| formula | space group | case | method | result | measured |
|---|---|---|---|---|---|
| Hg5S4Te | I-4m2 | +2% biaxial strain in the (100) plane | LDA | volume 27.0 Å³ per atom | - |
| Sr₂HfPbO₆ | P4/m, No. 83 | - | GGA-PBEsol | calculated smallest direct gap 1.792 eV | - |
| Ru₂RhNi | P2/m, No. 10 | 5 GPa | GGA-PBE | density of states within about 0.2 eV of the Fermi level 1.284 states/eV per atom; mean Fermi velocity 3.662 10⁵ m/s | - |
| WMoS₄ | P6̄m2, No. 187 | - | LDA | calculated band gap 0.72 eV | WMoS4 (alloy, P63/mmc): band gap = 1.4 eV (photoluminescence at ambient conditions) |